{"formula": "ScBi3O4S2", "sg": "Amm2", "xc": "GGA-PBEsol", "mean atomic volume [Å^3/atom]": 16.6}
{"formula": "cadmoselite (CdSe)", "case": "(11-20) surface plane, 4.3 Å slab", "xc": "HSE06@PBE", "theoretical electronic band gap [eV]": 2.96, "measured": "bulk CdSe (hexagonal, P63mc): band gap = 1.74 eV"}
{"formula": "K2NiF4-type Ba2SnO4", "xc": "vdW-DF-cx", "theoretical electronic band gap [eV]": 2.35}
{"formula": "trigonal Te", "sg": "P3121", "case": "P substituting for Te, 1 in 27", "xc": "SevenNet-0 (machine-learned potential)", "remark": "doubtful: it includes the strain energy of another functional's geometry", "substitution energy E_sub [eV]": 0.70}
{"formula": "cadmium chromium sulfide CdCr2S4", "sg": "I41/amd", "case": "Ga_Cd, sublattice concentration 1/4", "xc": "LDA", "remark": "doubtful: the moment doesn't fit the electron count, so bands are partly filled on this k-mesh", "net spin magnetization integrated over the cell [μB]": 24.22, "largest on-site spin moment [μB]": 3.272}
{"formula": "cadmium iodide CdI2", "case": "Ga_Cd in a sheet, sublattice concentration 1/12", "xc": "BLYP+D3(BJ)", "E_vac − E_VBM [eV]": 5.09}
{"formula": "tin zinc oxide Sn3ZnO4", "sg": "Pmm2", "case": "two-dimensional (2D) nanosheet, 1L", "xc": "LDA", "remark": "doubtful: it relaxed to a cell whose proportions differ from the given one's by over 8%", "cleavage energy Ecl [J m-2]": 0.43}
{"formula": "hcp Co", "sg": "P63/mmc", "case": "(0001) surface, 18.1 Å film", "xc": "GGA-PBE", "D(E) averaged from about 0.2 eV below to about 0.2 eV above EF [states/eV per atom]": 0.892, "spin polarization ratio near the Fermi energy [%]": -66.30, "largest on-site spin moment [μB]": 1.737}
{"formula": "fcc Cu", "case": "H_i^×, supercell of 27 atoms", "xc": "GGA-PBEsol", "largest atomic shift in the host crystal [Å]": 0.038}
{"formula": "ordered Al0.5Ga0.5F3", "sg": "R-3", "xc": "revPBE+D3(BJ)", "mean atomic volume [Å^3/atom]": 11.5}
{"formula": "chalcopyrite MgSiP2", "sg": "I-42d", "xc": "HSE06@PBE", "theoretical largest energy gap near the Fermi level [eV]": 2.031, "theoretical energy gap between occupied and unoccupied states [eV]": 2.031, "measured": "band gap = 2.34 eV (chalcopyrite, UV-vis-NIR transmittance)"}
{"formula": "InAl2Sb3", "sg": "P3m1", "case": "(11-20) surface, 4.5 Å film", "xc": "PBE0@PBE", "E_vac − E_VBM [eV]": 5.71}
{"formula": "Ge3C", "sg": "P3m1", "case": "(11-20) surface, 7.3 Å film", "xc": "PET-MAD-S 1.6 (machine-learned potential)", "surface energy γ [J m-2]": 0.59}
{"formula": "α-quartz GeO2(0001) slab", "case": "7.6 Å slab", "xc": "GGA-PBE", "surface energy γ [J m-2]": 0.85}
{"formula": "TiGeSi(100) slab", "sg": "Fdd2", "case": "6.1 Å slab", "xc": "r²SCAN", "D(E) averaged from about 0.2 eV below to about 0.2 eV above EF [states/eV per atom]": 0.648}
{"formula": "rock-salt RbH(110) slab", "sg": "Fm-3m", "case": "12.6 Å slab", "xc": "PET-OMAD-S (machine-learned potential)", "surface energy γ [J m-2]": 0.26}
{"formula": "Hf-Pt-Bi compound HfPtBi", "sg": "I4mm", "case": "Hf_i^×, supercell of 27 atoms", "xc": "GGA-PBEsol", "D(E) averaged from about 0.4 eV below to about 0.4 eV above EF [states/eV per atom]": 0.617}
{"formula": "ordered Mg0.5Zn0.5O", "sg": "Cmmm", "case": "V_Mg^×, pure-element reservoirs, 32-atom supercell", "xc": "SevenNet-0 (machine-learned potential)", "energy of formation [eV]": 7.56}
{"formula": "Ag-Pb compound AgPb", "sg": "Pm-3m", "case": "(110) surface plane, 7.8 Å slab", "xc": "revPBE", "electron work function [eV]": 4.04}
{"formula": "W2Nb2Se3STe4", "sg": "P3m1", "xc": "rVV10", "mean atomic volume [Å^3/atom]": 24.4}
{"formula": "HgMg3S2Se2", "sg": "P3m1", "xc": "LDA", "remark": "doubtful: it includes the strain energy of another functional's geometry", "formation enthalpy [eV atom⁻¹]": -1.07}
{"formula": "Ba-Pb compound BaPb", "sg": "Cmcm", "case": "(100) surface plane, 7.9 Å slab", "xc": "GGA-PBEsol", "electron work function [eV]": 3.11}
{"formula": "Al3InP2Sb2", "sg": "Cm", "xc": "GGA-PBE", "average distance between In and its 4 nearest neighbours [Å]": 2.648, "average distance between Al and its 4 nearest neighbours [Å]": 2.568}
{"formula": "CdZn5S3O3", "sg": "P3m1", "xc": "SevenNet-0 (machine-learned potential)", "single-crystal elastic constant C44 [GPa]": 17.89, "largest normal-mode wavenumber at the simulation cell's Brillouin-zone center [cm^-1]": 469.4, "enthalpy of mixing ΔH_mix from the P3m1 end members CdZn5O6 and CdZn5S6 [meV per atom]": 94.39, "ν (Hill average)": 0.359, "polycrystalline longitudinal sound velocity [km s⁻¹]": 4.696, "shear sound speed (polycrystalline) [km s⁻¹]": 2.201}
{"formula": "tantalum tungsten molybdenum nitride TaW2MoN4", "sg": "P3m1", "xc": "GGA-PBE", "formation enthalpy [eV atom⁻¹]": -0.41}
{"formula": "stishovite (SiO2)", "sg": "P42/mnm", "case": "(110) surface, 8.9 Å film", "xc": "non-SCC DFTB (tight binding)", "surface energy γ [J m-2]": 0.68, "measured": "SiO2 (phase not stated): mean surface energy = 0.2577 J/m² (powder, filler surface in air, sum of dispersion and polar components, gravimetric wetting measurement)"}
{"formula": "SnSiGeO6", "sg": "P1", "xc": "SevenNet-l3i5 (machine-learned potential)", "mean atomic volume [Å^3/atom]": 15.2}
{"formula": "Y2ScGaAlN5", "sg": "Cm", "xc": "GGA-PBEsol", "average distance between Y and its 6 nearest neighbours [Å]": 2.356, "average distance between Sc and its 6 nearest neighbours [Å]": 2.262}
{"formula": "Sn3SiGe4", "sg": "P-43m", "case": "P substituting for Ge, 6.25% P", "xc": "GGA-PBE", "lattice constant a [Å]": 6.056, "average distance from the dopant site to its 4 nearest neighbors [Å]": 2.594, "volumetric strain based on volume per atom [%]": 0.103}
{"formula": "Y-Ag-Pb compound YAgPb", "sg": "P-62m", "case": "(10-10) surface plane, 13.1 Å slab", "xc": "PET-OMat-S (machine-learned potential)", "surface energy γ [J m-2]": 0.98}
{"formula": "ordered GaTe0.75Se0.25", "sg": "P3m1", "xc": "LDA", "theoretical largest energy gap near the Fermi level [eV]": 0.355, "theoretical energy gap between occupied and unoccupied states [eV]": 0.355}
{"formula": "SiC", "sg": "Cmc21", "case": "B_C (site 1 of 2), +2% (11-20) epitaxial strain, dopant fraction 1/16", "xc": "TPSS", "remark": "doubtful: it includes the strain energy of another functional's geometry", "substitution energy E_sub [eV]": 2.08}